Computed values

| Formula | Symmetry | System | Theory | Remark | Mean atomic volume [Å^3/atom] | measured |
|---|---|---|---|---|---|---|
| chalcopyrite ZnSiN2 | - | +1.2% biaxial strain in the (001) plane | r2SCAN | - | 10 | - |
| Ba2BiNbO6 | R-3 | +2% biaxial strain in the (0001) plane | MS1 | - | 16 | - |
| Hf2N | R-3m | - | BLYP | - | 16 | - |
| BaCaAu4Si4 | Cmmm | - | r2SCAN | - | 20 | - |
| CdHg2MgSSe3 | Pm | - | HSE06 | - | 28 | - |
| BeMg2ZnS4 | P-42m | - | r2SCAN | - | 20 | - |
| CsBrF2 | P63/mmc | - | HSE06 | - | 32 | - |
| MgZr2Rh | P4mm | - | HSE06 | - | 20 | - |
| CaMoAsO6 | P312 | - | vdW-DF2 | doubtful | 14 | - |
| NaCaAsO4 | I-4 | - | r2SCAN-L | - | 17 | NaCaAsO4 (Pnma): volume = 14.32 Å³/atom (173 K, diffraction) |
| ScZrRhCu | F-43m | at 3 GPa | HSE06 | - | 17 | - |
| Hf2Nb2Cu | I4/mmm | - | HISS | - | 19 | - |
| Pt2Cu5Ni | I4/mmm | - | r2SCAN+SOC | - | 12 | - |
| Te3SeO8 | Ama2 | - | MACE-MPA-0+D3(BJ) (machine-learned potential) | - | 16 | Te3SeO8 (P-1): volume = 14.64 Å³/atom (diffraction) |
| Li2SnPbBr6 | Pm | - | HSE06 | - | 34 | - |
| BaCuCrAs2 | I-4m2 | - | r2SCAN | - | 22 | - |